With PBEsol, we obtain for CuInF₄ (C2/m, No. 12) (-0.8% equibiaxial strain in (001)) an a of 6.852 Å, a lattice parameter c of 3.363 Å, a density of 5.061 g/cm^3, a mean nearest-neighbour (NN) spacing of 2.049 Å, a shortest In–neighbor distance in the first coordination shell of 2.078 Å and a longest center-to-vertex distance in the In coordination polyhedron of 2.152 Å.
With r2SCAN, we obtain for Hf₄N₃ (I4/mmm, No. 139) (+1% equibiaxial strain in (001)) an a of 4.561 Å, a lattice parameter c of 9.026 Å, a density of 13.37 g/cm^3, a mean nearest-neighbour (NN) spacing of 2.220 Å, a shortest Hf–neighbor distance in the first coordination shell of 2.171 Å and a longest center-to-vertex distance in the Hf coordination polyhedron of 2.282 Å.
Calculations on matlockite PbFCl with PBEsol yield an a of 4.068 Å, a lattice parameter c of 7.193 Å, a density of 7.299 g/cm^3 and a mean nearest-neighbour (NN) spacing of 2.702 Å. In the lab, it shows a = 4.106, c = 7.23 Å (matlockite, 299 K, X-ray diffraction) and a density of 7.05 g/cm³ (tetragonal, 298 K).
With PBEsol, we obtain for CaMg9Co2 (P6/mmm) (+0.8% uniaxial strain along [1-100]) an a of 8.832 Å, a lattice parameter c of 3.941 Å, a density of 2.362 g/cm^3, a mean nearest-neighbour (NN) spacing of 2.717 Å, a shortest Mg–neighbor distance in the first coordination shell of 2.541 Å and a longest center-to-vertex distance in the Mg coordination polyhedron of 3.278 Å.
Calculations on CaZn₅ (P6/mmm, No. 191) with PBE yield an a of 5.409 Å, a lattice parameter c of 4.229 Å, a density of 5.687 g/cm^3 and a mean nearest-neighbour (NN) spacing of 2.711 Å. Experimentally, it has a = 5.405, c = 4.183 Å.
Calculations on Cd6TeS3Se2 (Cm) (-1% biaxial strain in the (001) plane) with r2SCAN yield an a of 15.72 Å, a cell parameter along the b axis of 4.263 Å, a lattice parameter c of 10.32 Å, a density of 5.258 g/cm^3, a mean nearest-neighbour (NN) spacing of 2.594 Å and a shortest S–neighbor distance in the first coordination shell of 2.547 Å.
Calculations on Ta₂NS (Amm2, No. 38) (uniaxial [010] strain of +1.2%) with PBEsol yield an a of 5.931 Å, a cell parameter along the b axis of 9.269 Å, a lattice parameter c of 6.041 Å, a density of 12.24 g/cm^3, a mean nearest-neighbour (NN) spacing of 2.161 Å and a shortest N–neighbor distance in the first coordination shell of 1.976 Å.
Calculations on In2SeS (R3m) (-0.75% biaxial strain in the (0001) plane) with PBE+D3(BJ) yield an a of 3.930 Å, a lattice parameter c of 24.68 Å, a density of 5.142 g/cm^3, a mean nearest-neighbour (NN) spacing of 2.591 Å, a shortest In–neighbor distance in the first coordination shell of 2.548 Å and a longest center-to-vertex distance in the In coordination polyhedron of 2.792 Å.